Relaxed structures from a DFT study of interstitial Ti in Si2CN4 (Aea2)

They can include metastable forms and reference structures, such as a clean host or a free molecule. Learned potentials proposed many of the starting structures, and made any amorphous part.

A periodic cell (C12N48Si24Ti, charge -3, net moment 1 μB), relaxed in HSE06 with forces of up to 0.14 eV/Å left:
85
Lattice="10.9346 0 0 5.4673 -6.963 -7.2743 5.4673 6.963 -7.2743" pbc="T T T"
C 11.033 -0.035 -14.288
C 16.393 0.039 -14.304
N 19.488 -1.158 -11.924
N 13.986 -1.089 -11.888
C 19.175 -0.004 -11.937
C 13.766 0.091 -11.891
N 18.866 1.15 -11.91
N 13.553 1.27 -11.843
Si 13.215 -4.252 -9.775
Si 7.709 -4.323 -9.74
Si 10.439 -2.883 -9.689
Si 15.919 -2.883 -9.691
Si 16.961 2.789 -9.666
Si 11.437 2.859 -9.687
Si 8.582 4.215 -9.719
Si 14.203 4.255 -9.655
N 10.807 -1.211 -9.479
C 10.925 -0.012 -9.492
C 16.378 -0.04 -9.476
N 11.062 1.189 -9.481
N 16.514 1.151 -9.471
N 16.203 -1.227 -9.449
N 11.697 -3.843 -8.955
N 10.202 3.857 -8.967
N 17.152 -3.801 -8.932
N 8.953 -3.325 -8.932
N 14.41 -3.293 -8.941
N 7.565 3.007 -8.887
N 12.976 3.187 -8.948
N 15.733 3.76 -8.926
Si 6.068 -4.152 -7.262
Si 11.454 -4.098 -7.254
Si 14.226 -2.866 -7.29
Si 8.753 -2.696 -7.303
N 8.319 -1.056 -7.343
Si 13.147 2.82 -7.28
Si 15.933 4.108 -7.267
Si 10.409 4.178 -7.286
Si 7.773 2.649 -7.18
N 13.866 -1.21 -7.111
C 13.679 -0.023 -7.092
N 5.723 -5.806 -6.984
N 11.051 -5.73 -6.985
N 13.5 1.164 -7.047
N 5.41 5.736 -6.967
N 10.798 5.809 -6.997
N 12.992 -3.786 -6.515
N 7.554 -3.715 -6.5
N 15.735 -3.217 -6.521
N 10.295 -3.06 -6.492
N 6.193 3.089 -6.529
N 11.631 3.182 -6.523
N 14.403 3.749 -6.521
N 8.897 3.842 -6.531
C 8.553 -0.151 -6.442
N 8.325 1.176 -6.42
Si 14.252 4.144 -4.85
Si 8.774 4.212 -4.86
Si 13.132 -4.154 -4.836
Si 7.739 -4.041 -4.826
Si 4.935 -2.834 -4.841
Si 10.495 -2.642 -4.774
Si 6.044 2.813 -4.846
Si 11.535 2.783 -4.818
N 5.211 -1.168 -4.646
C 5.462 0.004 -4.6
Ti 9.363 0.466 -4.614
N 5.706 1.178 -4.522
N 11.232 1.173 -4.454
N 10.863 -1.044 -4.421
N 11.642 -3.782 -4.071
N 6.201 -3.727 -4.083
N 3.469 -3.289 -4.092
N 8.939 -3.074 -4.075
N 7.502 3.341 -4.101
N 13.011 3.28 -4.094
N 4.813 3.75 -4.099
N 10.266 3.762 -4.105
C 11.695 -0.046 -3.966
C 8.525 -0.172 -2.85
C 12.823 -0.13 -2.931
N 8.304 1.137 -2.872
N 2.306 -1.335 -2.557
N 2.411 0.999 -2.457
N 8.301 -1.113 -1.986

A periodic cell (C12N48Si24Ti, charge -4), relaxed in HSE06:
85
Lattice="10.9346 0 0 5.4673 -6.963 -7.2743 5.4673 6.963 -7.2743" pbc="T T T"
C 11.027 -0.035 -14.297
C 16.388 0.04 -14.308
C 19.196 0.005 -11.951
N 13.958 -1.1 -11.893
N 19.519 -1.146 -11.938
C 13.739 0.08 -11.902
N 18.884 1.159 -11.927
N 13.522 1.258 -11.859
Si 13.223 -4.275 -9.775
Si 7.706 -4.332 -9.741
Si 10.435 -2.887 -9.688
Si 15.911 -2.877 -9.697
Si 16.967 2.791 -9.667
Si 11.431 2.867 -9.685
Si 8.552 4.243 -9.708
Si 14.207 4.256 -9.659
N 10.81 -1.21 -9.487
C 10.925 -0.01 -9.495
C 16.363 -0.034 -9.472
N 11.06 1.191 -9.484
N 16.501 1.156 -9.47
N 16.18 -1.219 -9.442
N 11.695 -3.844 -8.959
N 12.975 3.187 -8.952
N 10.195 3.86 -8.971
N 17.143 -3.781 -8.933
N 8.946 -3.311 -8.935
N 14.401 -3.285 -8.944
N 7.572 2.981 -8.89
N 15.734 3.752 -8.925
Si 6.061 -4.15 -7.272
Si 11.447 -4.096 -7.259
Si 14.219 -2.862 -7.293
Si 8.746 -2.69 -7.303
N 8.323 -1.05 -7.323
Si 13.142 2.829 -7.282
Si 15.939 4.105 -7.27
Si 10.399 4.18 -7.292
Si 7.782 2.627 -7.179
N 13.866 -1.204 -7.113
C 13.676 -0.017 -7.094
N 13.504 1.171 -7.063
N 5.707 -5.804 -6.992
N 11.063 -5.732 -6.988
N 5.407 5.736 -6.964
N 10.779 5.813 -6.996
N 12.983 -3.779 -6.518
N 7.541 -3.714 -6.501
N 15.725 -3.219 -6.52
N 10.275 -3.084 -6.499
N 6.195 3.084 -6.529
N 11.631 3.205 -6.532
N 14.405 3.749 -6.522
N 8.892 3.841 -6.535
C 8.585 -0.151 -6.411
N 8.352 1.178 -6.409
Si 8.773 4.198 -4.862
Si 13.126 -4.143 -4.836
Si 7.729 -4.043 -4.828
Si 4.921 -2.834 -4.84
Si 10.497 -2.635 -4.787
Si 6.049 2.809 -4.846
Si 11.535 2.78 -4.826
Si 14.252 4.144 -4.849
N 5.214 -1.17 -4.649
C 5.465 0.002 -4.6
Ti 9.477 0.411 -4.58
N 10.93 -1.07 -4.51
N 5.709 1.174 -4.522
N 11.29 1.176 -4.521
N 11.631 -3.802 -4.075
N 6.188 -3.729 -4.084
N 3.454 -3.272 -4.09
N 8.938 -3.098 -4.073
N 7.504 3.328 -4.098
N 13.001 3.311 -4.089
N 4.815 3.748 -4.101
N 10.272 3.789 -4.112
C 11.695 -0.044 -3.908
C 12.751 -0.121 -2.909
C 8.605 -0.173 -2.816
N 8.337 1.132 -2.835
N 2.253 -1.336 -2.475
N 2.411 1.008 -2.434
N 8.305 -1.12 -1.969

A periodic cell (C12N48Si24Ti, charge -4, net moment 2 μB), relaxed in HSE06:
85
Lattice="10.9346 0 0 5.4673 -6.963 -7.2743 5.4673 6.963 -7.2743" pbc="T T T"
C 11.034 -0.028 -14.292
C 16.385 0.041 -14.305
N 19.509 -1.158 -11.933
N 13.97 -1.096 -11.897
C 19.182 -0.009 -11.946
C 13.765 0.087 -11.904
N 18.862 1.143 -11.922
N 13.564 1.271 -11.859
Si 13.212 -4.271 -9.758
Si 7.717 -4.325 -9.75
Si 10.439 -2.888 -9.694
Si 15.917 -2.879 -9.691
Si 16.962 2.797 -9.674
Si 11.446 2.856 -9.686
Si 8.592 4.218 -9.723
Si 14.201 4.269 -9.648
N 10.807 -1.211 -9.508
C 10.925 -0.013 -9.51
C 16.373 -0.034 -9.471
N 11.066 1.186 -9.495
N 16.507 1.158 -9.473
N 16.194 -1.22 -9.438
N 10.21 3.843 -8.965
N 11.693 -3.823 -8.945
N 17.157 -3.79 -8.933
N 8.957 -3.324 -8.94
N 14.406 -3.281 -8.941
N 7.565 3.015 -8.907
N 12.984 3.171 -8.945
N 15.733 3.759 -8.928
N 8.296 -1.046 -7.44
Si 6.079 -4.145 -7.269
Si 14.227 -2.871 -7.289
Si 8.751 -2.674 -7.322
Si 13.138 2.817 -7.272
Si 15.931 4.112 -7.272
Si 10.404 4.17 -7.281
Si 11.441 -4.086 -7.25
Si 7.768 2.641 -7.203
N 13.868 -1.214 -7.099
C 13.679 -0.027 -7.077
N 5.737 -5.8 -6.985
N 11.041 -5.726 -6.984
N 13.5 1.159 -7.034
N 5.398 5.745 -6.968
N 10.792 5.81 -6.998
N 12.989 -3.787 -6.515
N 7.559 -3.701 -6.5
N 15.737 -3.225 -6.521
N 10.288 -3.041 -6.489
C 8.521 -0.163 -6.5
N 8.28 1.168 -6.507
N 6.193 3.106 -6.533
N 11.623 3.173 -6.516
N 14.401 3.747 -6.525
N 8.889 3.84 -6.535
Si 6.05 2.812 -4.853
Si 14.247 4.135 -4.854
Si 8.772 4.19 -4.858
Si 13.128 -4.157 -4.837
Si 7.754 -4.031 -4.827
Si 4.938 -2.841 -4.841
Si 10.509 -2.603 -4.765
Si 11.514 2.752 -4.797
N 5.209 -1.175 -4.647
C 5.463 -0.002 -4.614
Ti 9.303 0.426 -4.626
N 5.706 1.171 -4.554
N 10.925 -1.044 -4.378
N 11.229 1.179 -4.347
N 11.635 -3.795 -4.081
N 6.209 -3.73 -4.084
N 3.476 -3.307 -4.096
N 8.947 -3.066 -4.068
N 7.495 3.335 -4.09
N 13 3.295 -4.097
N 4.81 3.74 -4.104
N 10.271 3.786 -4.104
C 11.763 -0.038 -3.94
C 12.875 -0.119 -2.949
C 8.496 -0.182 -2.805
N 8.241 1.124 -2.753
N 2.362 -1.321 -2.526
N 2.473 1.012 -2.45
N 8.272 -1.128 -1.925

A periodic cell (C12N48Si24Ti, charge -4), relaxed in HSE06 with forces of up to 0.20 eV/Å left:
85
Lattice="10.9346 0 0 5.4673 -6.963 -7.2743 5.4673 6.963 -7.2743" pbc="T T T"
C 11.035 -0.028 -14.294
C 16.385 0.042 -14.308
C 19.186 -0.003 -11.95
N 19.51 -1.154 -11.937
N 13.953 -1.099 -11.899
C 13.753 0.085 -11.907
N 18.869 1.149 -11.926
N 13.556 1.268 -11.863
Si 13.217 -4.276 -9.757
Si 7.71 -4.326 -9.745
Si 10.436 -2.884 -9.696
Si 15.914 -2.876 -9.695
Si 16.965 2.795 -9.672
Si 11.443 2.859 -9.686
Si 8.581 4.223 -9.718
Si 14.204 4.261 -9.647
N 10.803 -1.208 -9.503
C 10.921 -0.01 -9.506
C 16.371 -0.033 -9.469
N 11.06 1.19 -9.493
N 16.51 1.158 -9.468
N 16.188 -1.218 -9.438
N 11.69 -3.825 -8.952
N 10.209 3.853 -8.967
N 17.151 -3.784 -8.934
N 8.952 -3.319 -8.941
N 14.404 -3.277 -8.943
N 7.568 3.003 -8.902
N 12.984 3.168 -8.947
N 15.736 3.755 -8.926
N 8.31 -1.045 -7.414
Si 6.075 -4.144 -7.27
Si 11.442 -4.089 -7.256
Si 14.225 -2.868 -7.29
Si 8.752 -2.676 -7.318
Si 13.138 2.821 -7.274
Si 15.932 4.113 -7.27
Si 10.405 4.175 -7.285
Si 7.773 2.638 -7.194
N 13.869 -1.21 -7.101
C 13.677 -0.024 -7.08
N 5.736 -5.8 -6.986
N 11.044 -5.726 -6.987
N 13.497 1.162 -7.039
N 5.397 5.746 -6.969
N 10.788 5.813 -6.999
N 12.985 -3.783 -6.518
N 7.554 -3.7 -6.501
N 15.734 -3.222 -6.522
N 10.284 -3.055 -6.492
C 8.542 -0.161 -6.476
N 8.294 1.169 -6.474
N 6.195 3.104 -6.533
N 11.626 3.186 -6.516
N 14.402 3.745 -6.522
N 8.893 3.841 -6.534
Si 6.052 2.807 -4.854
Si 14.251 4.139 -4.851
Si 8.769 4.191 -4.857
Si 13.13 -4.15 -4.839
Si 7.75 -4.033 -4.829
Si 4.935 -2.842 -4.842
Si 10.504 -2.616 -4.774
Si 11.522 2.761 -4.804
N 5.211 -1.177 -4.64
C 5.462 -0.004 -4.608
Ti 9.348 0.415 -4.617
N 5.703 1.17 -4.55
N 10.93 -1.051 -4.442
N 11.252 1.173 -4.421
N 11.638 -3.795 -4.079
N 6.205 -3.732 -4.084
N 3.472 -3.295 -4.092
N 8.945 -3.076 -4.065
N 7.499 3.325 -4.089
N 13.004 3.297 -4.094
N 4.815 3.74 -4.106
N 10.273 3.79 -4.109
C 11.738 -0.044 -3.933
C 12.831 -0.121 -2.925
C 8.53 -0.183 -2.798
N 8.272 1.124 -2.748
N 2.326 -1.329 -2.518
N 2.446 1.01 -2.437
N 8.291 -1.131 -1.926

A periodic cell (C12N48Si24Ti, charge +4), relaxed in DD-RSH-CAM with forces of up to 0.13 eV/Å left:
85
Lattice="10.9346 0 0 5.4673 -6.963 -7.2743 5.4673 6.963 -7.2743" pbc="T T T"
C 10.945 0.009 -14.307
C 16.331 -0.015 -14.315
N 13.852 -1.007 -11.851
C 19.119 -0.02 -11.887
C 13.675 0.183 -11.884
N 18.928 1.154 -11.882
N 13.503 1.341 -11.868
N 19.304 -1.199 -11.845
Si 7.645 -4.195 -9.677
Si 13.123 -4.07 -9.686
Si 15.848 -2.86 -9.663
Si 10.385 -2.818 -9.693
N 16.186 -1.228 -9.66
Si 11.446 2.817 -9.691
Si 16.913 2.758 -9.673
Si 8.709 4.117 -9.675
Si 14.215 4.121 -9.682
C 16.375 -0.051 -9.57
N 10.765 -1.197 -9.468
C 10.957 -0.015 -9.514
N 16.566 1.12 -9.452
N 11.152 1.162 -9.512
N 11.624 -3.82 -8.957
N 17.068 -3.8 -8.931
N 8.881 -3.224 -8.943
N 14.344 -3.214 -8.905
N 7.507 3.101 -8.909
N 12.957 3.25 -8.935
N 10.206 3.733 -8.902
N 15.706 3.764 -8.935
Si 11.461 -4.18 -7.267
Si 8.727 -2.87 -7.295
Si 7.627 2.819 -7.252
Si 13.15 2.821 -7.275
Si 10.405 4.152 -7.268
Si 15.857 4.174 -7.266
Si 5.958 -4.141 -7.244
Si 14.163 -2.799 -7.232
N 11.117 -5.817 -7.079
N 13.814 -1.166 -7.057
N 8.429 -1.12 -7.099
C 13.621 0.008 -7.064
N 5.67 -5.779 -6.991
N 13.408 1.183 -7.013
N 10.604 5.782 -6.958
N 16.221 5.793 -7.041
C 8.276 0.01 -6.898
N 8.199 1.228 -6.57
N 12.944 -3.777 -6.502
N 7.459 -3.671 -6.503
N 10.222 -3.212 -6.519
N 15.672 -3.177 -6.499
N 6.137 3.18 -6.517
N 11.64 3.232 -6.514
N 14.364 3.768 -6.508
N 8.898 3.671 -6.406
Si 10.424 -2.895 -4.853
Si 5.931 2.805 -4.864
Si 11.505 2.868 -4.877
Si 8.703 4.407 -4.864
Si 13.136 -4.181 -4.836
Si 7.628 -4.001 -4.837
Si 4.882 -2.791 -4.834
Si 14.184 4.156 -4.844
N 10.827 -1.159 -4.729
C 10.886 -0.003 -4.749
N 10.753 1.249 -4.718
Ti 8.838 1.8 -4.725
N 5.18 -1.111 -4.634
C 5.536 0.012 -4.633
N 5.984 1.144 -4.595
N 11.625 -3.788 -4.061
N 6.147 -3.665 -4.06
N 3.403 -3.207 -4.069
N 8.895 -3.072 -4.098
N 12.947 3.176 -4.079
N 7.544 3.265 -4.145
N 10.085 3.593 -4.099
N 4.749 3.725 -4.079
N 8.299 1.257 -2.855
C 8.369 0.053 -2.484
N 8.464 -1.08 -2.259
C 2.679 -0.051 -2.194
N 2.488 1.127 -2.228
N 2.854 -1.23 -2.13

A periodic cell (C12N48Si24Ti, charge +2, net moment 2 μB), relaxed in DD-RSH-CAM with forces of up to 0.12 eV/Å left:
85
Lattice="10.9346 0 0 5.4673 -6.963 -7.2743 5.4673 6.963 -7.2743" pbc="T T T"
C 11.022 -0.033 -14.362
C 16.253 0.037 -14.345
N 13.718 -1.191 -12.14
N 19.347 -1.131 -11.895
C 13.607 0.002 -11.906
C 19.145 0.044 -11.911
N 18.948 1.219 -11.897
N 13.472 1.166 -11.791
Si 7.65 -4.116 -9.713
Si 13.135 -4.147 -9.653
Si 10.393 -2.813 -9.671
Si 15.86 -2.811 -9.675
Si 11.459 2.807 -9.666
Si 16.912 2.806 -9.697
Si 8.708 4.111 -9.679
Si 14.197 4.164 -9.667
N 16.238 -1.186 -9.48
C 16.399 -0.005 -9.496
N 16.554 1.176 -9.482
N 10.696 -1.172 -9.429
C 10.904 0.002 -9.444
N 11.114 1.177 -9.421
N 11.624 -3.761 -8.916
N 17.087 -3.785 -8.925
N 8.895 -3.258 -8.916
N 14.355 -3.171 -8.919
N 7.488 3.161 -8.911
N 12.959 3.223 -8.92
N 10.222 3.775 -8.923
N 15.704 3.759 -8.919
Si 5.971 -4.128 -7.254
Si 11.474 -4.114 -7.252
Si 8.713 -2.877 -7.251
Si 14.191 -2.768 -7.254
Si 7.642 2.702 -7.26
Si 13.145 2.862 -7.254
Si 15.904 4.105 -7.258
Si 10.381 4.156 -7.267
N 5.617 -5.82 -7.067
N 5.681 5.709 -7.067
Ti 7.987 5.817 -7.065
N 10.288 5.878 -7.055
N 11.167 -5.815 -7.047
N 8.319 -1.255 -7.024
N 13.9 -1.12 -7.032
C 8.195 -0.074 -7.035
C 13.675 0.053 -7.03
N 8.073 1.115 -7
N 13.452 1.225 -6.985
N 7.491 -3.848 -6.489
N 12.959 -3.718 -6.496
N 10.212 -3.24 -6.486
N 15.688 -3.205 -6.488
N 6.154 3.117 -6.489
N 11.636 3.305 -6.497
N 8.831 3.774 -6.52
N 14.38 3.835 -6.511
Si 7.652 -4.12 -4.797
Si 13.124 -4.112 -4.831
Si 4.931 -2.809 -4.82
Si 10.39 -2.79 -4.831
Si 5.97 2.792 -4.804
Si 11.462 2.849 -4.844
Si 8.705 4.09 -4.802
Si 14.207 4.195 -4.833
N 10.721 -1.142 -4.66
C 10.917 0.034 -4.684
N 11.116 1.212 -4.667
N 5.305 -1.186 -4.593
C 5.461 -0.005 -4.585
N 5.611 1.176 -4.521
N 6.142 -3.779 -4.064
N 11.623 -3.73 -4.074
N 3.412 -3.156 -4.07
N 8.885 -3.183 -4.066
N 7.484 3.183 -4.053
N 12.959 3.248 -4.088
N 4.764 3.784 -4.07
N 10.215 3.776 -4.077
N 2.508 1.146 -2.331
C 2.672 -0.015 -2.247
C 8.221 0.014 -2.167
N 8.424 -1.161 -2.134
N 8.027 1.189 -2.142
N 2.805 -1.207 -1.989

A periodic cell (C12N48Si24Ti, charge +1, net moment 1 μB), relaxed in DD-RSH-CAM with forces of up to 0.13 eV/Å left:
85
Lattice="10.9346 0 0 5.4673 -6.963 -7.2743 5.4673 6.963 -7.2743" pbc="T T T"
C 11.016 -0.018 -14.376
C 16.275 0.037 -14.334
C 13.53 0.066 -12.43
N 13.738 -1.208 -12.145
N 19.335 -1.125 -11.884
C 19.151 0.054 -11.904
N 18.972 1.232 -11.894
N 13.461 1.117 -11.722
Si 13.134 -4.152 -9.662
Si 7.649 -4.118 -9.706
Si 10.396 -2.809 -9.667
Si 15.852 -2.815 -9.686
Si 11.464 2.798 -9.676
Si 16.909 2.797 -9.693
Si 8.708 4.12 -9.652
Si 14.193 4.146 -9.685
N 16.235 -1.192 -9.474
C 16.389 -0.011 -9.498
N 16.564 1.167 -9.473
N 10.698 -1.172 -9.419
C 10.905 0.004 -9.429
N 11.088 1.18 -9.38
N 11.625 -3.763 -8.913
N 17.083 -3.78 -8.932
N 8.895 -3.256 -8.916
N 14.354 -3.182 -8.915
N 7.488 3.15 -8.915
N 12.953 3.231 -8.913
N 10.23 3.778 -8.922
N 15.703 3.758 -8.921
Si 5.965 -4.122 -7.258
Si 14.193 -2.764 -7.254
Si 7.645 2.712 -7.258
Si 13.153 2.873 -7.254
Si 15.915 4.125 -7.263
Si 10.384 4.151 -7.264
Si 11.475 -4.115 -7.248
Si 8.699 -2.889 -7.244
N 5.544 -5.805 -7.106
N 5.711 5.725 -7.07
N 10.325 5.874 -7.053
N 11.194 -5.815 -7.041
N 8.332 -1.251 -7.03
N 13.894 -1.113 -7.043
C 8.194 -0.072 -7.037
C 13.684 0.062 -7.038
N 8.059 1.116 -6.999
N 13.476 1.237 -6.982
Ti 8.029 5.901 -6.849
N 7.475 -3.848 -6.504
N 12.959 -3.707 -6.488
N 10.207 -3.247 -6.49
N 15.685 -3.194 -6.482
N 6.154 3.126 -6.49
N 11.643 3.3 -6.492
N 8.836 3.773 -6.53
N 14.386 3.854 -6.507
Si 7.665 -4.247 -4.807
Si 13.128 -4.095 -4.821
Si 4.944 -2.814 -4.807
Si 10.37 -2.813 -4.829
Si 5.979 2.8 -4.803
Si 11.455 2.841 -4.839
Si 8.691 4.146 -4.801
Si 14.209 4.199 -4.826
N 10.717 -1.159 -4.663
C 10.923 0.016 -4.687
N 11.136 1.192 -4.673
N 5.302 -1.18 -4.59
C 5.454 0 -4.588
N 5.596 1.183 -4.531
N 6.145 -3.79 -4.066
N 11.621 -3.736 -4.07
N 8.873 -3.203 -4.075
N 3.407 -3.127 -4.054
N 7.491 3.169 -4.058
N 12.964 3.237 -4.088
N 4.768 3.789 -4.068
N 10.209 3.758 -4.078
N 2.504 1.135 -2.299
C 2.671 -0.022 -2.172
C 8.222 0.005 -2.174
N 8.434 -1.167 -2.149
N 8.016 1.179 -2.141
N 2.806 -1.207 -1.875

A periodic cell (C12N48Si24Ti), relaxed in DD-RSH-CAM:
85
Lattice="10.9346 0 0 5.4673 -6.963 -7.2743 5.4673 6.963 -7.2743" pbc="T T T"
C 11.585 -0.018 -14.329
C 16.26 0.038 -14.323
C 13.501 0.057 -12.386
N 13.678 -1.22 -12.139
N 19.35 -1.127 -11.873
C 19.157 0.051 -11.902
N 18.949 1.224 -11.881
N 13.507 1.116 -11.693
Si 13.128 -4.163 -9.655
Si 7.638 -4.131 -9.707
Si 10.386 -2.823 -9.668
Si 15.854 -2.836 -9.671
Si 11.468 2.795 -9.665
Si 16.906 2.798 -9.688
Si 14.201 4.142 -9.673
Si 8.705 4.12 -9.647
N 16.21 -1.198 -9.478
C 16.382 -0.019 -9.505
N 16.571 1.158 -9.486
N 10.688 -1.178 -9.431
C 10.9 -0.003 -9.428
N 11.09 1.173 -9.365
N 11.619 -3.764 -8.906
N 17.081 -3.802 -8.933
N 8.888 -3.264 -8.914
N 14.346 -3.192 -8.912
N 7.49 3.134 -8.92
N 12.959 3.221 -8.906
N 10.229 3.776 -8.917
N 15.709 3.761 -8.913
Si 5.944 -4.296 -7.255
Si 7.635 2.696 -7.258
Si 10.357 4.156 -7.257
N 5.447 -5.899 -7.156
Si 11.469 -4.115 -7.24
Si 8.673 -2.916 -7.238
Si 14.214 -2.791 -7.243
Si 13.162 2.875 -7.244
Si 15.964 4.166 -7.245
C 8.199 -0.091 -7.051
N 11.187 -5.816 -7.032
N 8.316 -1.273 -7.02
N 13.915 -1.124 -7.039
C 13.69 0.05 -7.032
N 8.092 1.1 -7.037
N 13.465 1.225 -6.976
N 5.872 5.649 -7.017
N 10.295 5.883 -7.038
Ti 7.878 5.972 -6.832
N 7.473 -3.881 -6.497
N 12.952 -3.706 -6.482
N 10.2 -3.246 -6.488
N 15.695 -3.244 -6.484
N 6.133 3.038 -6.495
N 11.636 3.311 -6.493
N 8.815 3.759 -6.527
N 14.398 3.853 -6.508
Si 7.67 -4.257 -4.808
Si 13.125 -4.102 -4.817
Si 4.949 -2.852 -4.823
Si 10.364 -2.809 -4.828
Si 5.969 2.764 -4.807
Si 11.448 2.855 -4.839
Si 8.668 4.136 -4.803
Si 14.213 4.196 -4.834
N 10.706 -1.149 -4.671
C 10.917 0.025 -4.691
N 11.135 1.2 -4.68
N 5.32 -1.215 -4.604
C 5.459 -0.033 -4.577
N 5.589 1.15 -4.493
N 6.15 -3.811 -4.057
N 11.617 -3.729 -4.068
N 8.873 -3.202 -4.069
N 7.479 3.147 -4.054
N 12.956 3.247 -4.089
N 4.764 3.765 -4.066
N 10.195 3.766 -4.078
N 3.409 -3.139 -4.05
N 2.531 1.131 -2.339
C 2.674 -0.026 -2.178
C 8.214 -0.003 -2.161
N 8.426 -1.175 -2.144
N 7.981 1.166 -2.142
N 2.82 -1.207 -1.876

A periodic cell (C12N48Si24Ti, charge -1, net moment 1 μB), relaxed in DD-RSH-CAM with forces of up to 0.10 eV/Å left:
85
Lattice="10.9346 0 0 5.4673 -6.963 -7.2743 5.4673 6.963 -7.2743" pbc="T T T"
C 16.429 -0.004 -14.372
C 10.936 0.012 -14.306
N 19.28 -1.227 -11.856
N 13.787 -1.105 -11.873
C 19.083 -0.047 -11.903
C 13.641 0.081 -11.92
N 18.886 1.13 -11.908
N 13.483 1.257 -11.921
Si 7.647 -4.173 -9.683
Si 13.163 -4.183 -9.691
Si 10.388 -2.843 -9.694
Si 15.861 -2.791 -9.677
Si 11.482 2.819 -9.694
Si 16.91 2.836 -9.681
Si 8.714 4.1 -9.67
Si 14.185 4.247 -9.689
N 10.753 -1.194 -9.555
C 10.939 -0.015 -9.551
C 16.377 0.016 -9.45
N 11.134 1.163 -9.528
N 16.549 1.193 -9.468
N 16.192 -1.161 -9.391
N 11.642 -3.772 -8.953
N 17.08 -3.764 -8.932
N 8.882 -3.206 -8.939
N 14.357 -3.195 -8.925
N 7.507 3.129 -8.904
N 12.978 3.198 -8.939
N 10.231 3.739 -8.933
N 15.699 3.791 -8.923
Si 6 -4.127 -7.256
Si 11.453 -4.144 -7.276
Si 14.178 -2.821 -7.259
Si 8.737 -2.725 -7.263
Si 13.116 2.817 -7.272
Si 10.408 4.153 -7.274
Si 15.849 4.166 -7.263
Si 7.688 2.782 -7.213
N 11.123 -5.788 -7.074
N 8.433 -1.085 -7.123
C 13.631 -0.008 -7.055
N 10.785 5.782 -7.071
N 5.684 -5.777 -7.022
N 13.832 -1.183 -7.043
N 13.443 1.169 -7.031
N 5.272 5.799 -6.98
N 8.11 1.234 -6.622
N 12.961 -3.782 -6.506
N 7.49 -3.688 -6.513
N 10.236 -3.207 -6.526
N 15.686 -3.199 -6.499
C 8.419 -0.006 -6.499
N 6.149 3.2 -6.513
N 11.611 3.188 -6.506
N 14.353 3.741 -6.498
N 8.885 3.848 -6.519
Si 10.424 -2.714 -4.865
Si 5.996 2.827 -4.858
Si 8.735 4.252 -4.854
Si 13.105 -4.168 -4.833
Si 7.69 -4.05 -4.847
Si 4.907 -2.827 -4.833
N 10.893 -1.103 -4.753
C 10.295 0.003 -4.795
Si 11.351 2.764 -4.844
Si 14.142 4.089 -4.834
N 10.542 1.272 -4.677
N 5.176 -1.142 -4.63
C 5.542 -0.017 -4.639
N 5.953 1.123 -4.612
Ti 8.448 1.051 -4.53
N 6.172 -3.71 -4.08
N 11.624 -3.733 -4.072
N 3.424 -3.248 -4.068
N 8.912 -3.13 -4.092
N 12.912 3.106 -4.096
N 7.534 3.214 -4.128
N 4.73 3.685 -4.081
N 10.234 3.876 -4.088
C 8.336 -0.088 -2.803
N 8.107 1.18 -2.502
N 2.894 -1.216 -2.187
C 2.697 -0.039 -2.206
N 2.513 1.14 -2.178
N 8.361 -1.124 -2.06

A periodic cell (C12N48Si24Ti, charge -2), relaxed in DD-RSH-CAM with forces of up to 0.29 eV/Å left:
85
Lattice="10.9346 0 0 5.4673 -6.963 -7.2743 5.4673 6.963 -7.2743" pbc="T T T"
C 16.436 0.001 -14.321
C 10.865 -0.068 -13.638
N 13.988 -1.121 -11.889
N 19.057 -1.089 -11.923
C 13.628 0.013 -11.9
C 19.722 0.008 -11.914
N 13.281 1.163 -11.87
N 19.427 1.294 -11.88
Ti 10.553 0.958 -11.849
C 10.854 -0.131 -10.119
N 11.038 1.157 -9.821
Si 7.679 -4.114 -9.664
Si 13.117 -4.129 -9.678
Si 15.885 -2.843 -9.653
Si 10.422 -2.707 -9.673
Si 11.433 2.752 -9.69
Si 16.933 2.82 -9.664
Si 14.197 4.133 -9.676
Si 8.738 4.185 -9.66
C 16.428 -0.018 -9.468
N 16.229 -1.194 -9.439
N 16.611 1.162 -9.444
N 10.817 -1.131 -9.313
N 11.617 -3.775 -8.921
N 17.087 -3.813 -8.885
N 8.901 -3.165 -8.913
N 14.364 -3.201 -8.917
N 7.506 3.223 -8.917
N 12.951 3.193 -8.934
N 10.232 3.746 -8.913
N 15.699 3.769 -8.92
Si 8.743 -2.784 -7.255
Si 14.191 -2.786 -7.255
Si 13.158 2.862 -7.25
Si 10.418 4.146 -7.255
Si 15.877 4.315 -7.25
Si 5.968 -4.205 -7.188
Si 11.481 -4.134 -7.25
Si 7.652 2.858 -7.239
N 16.251 5.927 -7.208
C 13.654 0.032 -7.072
N 10.767 5.791 -7.071
N 11.154 -5.783 -6.996
N 8.395 -1.144 -6.979
N 13.825 -1.148 -7.05
C 8.2 0.032 -7.034
N 7.986 1.206 -7.027
N 13.5 1.212 -7.041
N 5.594 -5.729 -6.586
N 7.509 -3.732 -6.504
N 12.979 -3.739 -6.487
N 10.239 -3.207 -6.485
N 15.709 -3.104 -6.505
N 11.636 3.201 -6.487
N 6.162 3.28 -6.499
N 8.911 3.778 -6.486
N 14.358 3.827 -6.506
Si 13.218 -4.172 -4.818
Si 7.648 -4.119 -4.849
Si 10.429 -2.85 -4.819
Si 4.92 -2.703 -4.84
Si 11.489 2.818 -4.815
Si 5.963 2.937 -4.833
Si 8.752 4.167 -4.82
Si 14.152 4.303 -4.831
N 10.755 -1.199 -4.584
N 5.321 -1.084 -4.608
C 10.962 -0.022 -4.623
C 5.484 0.1 -4.632
N 11.167 1.153 -4.624
N 5.658 1.274 -4.611
N 11.662 -3.807 -4.071
N 6.119 -3.726 -4.111
N 8.91 -3.242 -4.069
N 3.412 -3.055 -4.074
N 12.971 3.228 -4.057
N 7.486 3.278 -4.063
N 4.74 3.85 -4.074
N 10.233 3.732 -4.049
N 8.346 -1.182 -2.259
C 8.192 0.001 -2.257
N 2.574 1.204 -2.18
N 8.017 1.182 -2.246
N 2.963 -1.145 -2.081
C 2.757 0.029 -2.148
